Calculated properties

NaLuTe2 (P3m1), P3m1 order with 38% unlike pairs / PET-OMAD-S (machine-learned potential) / bulk modulus 29 GPa
InMnGaCl6 (P312), spins alternating (10-10) planes / hybrid DFT (HSE06) / largest spin moment on one atom 4.549 μB
La2Cu2Cd (Immm, no. 71) / optB88-vdW / volume 23.4 Å³/atom
BSe (R-3m, no. 166) / HSE03 / calculated smallest direct gap 3.805 eV / hole mass (harmonic mean over directions) 0.596 m_e
WSnSe4 (Cm, no. 8) / r2SCAN+rVV10 / formation energy -0.23 eV/atom
MnGe (P6/mmm, no. 191), spins ferromagnetic / DFT-LDA / magnetic moment 0.93 μB/atom [experimental value: MnGe (B20, P213): saturation moment per atom = 0.95 μB (in a saturating field, 5 K, approximate; field-induced technical saturation above about 13 T, helimagnet, magnetization curves)]
Sc3In (Pm-3m) / DFT (r2SCAN) / volume 23.2 Å³/atom [experimental value: Sc3In (P63/mmc): volume = 23.13 Å³/atom (diffraction)]
GaAl3BP5 (R3m, no. 160) / DFT (PBEsol) / electron effective mass 0.22 m_e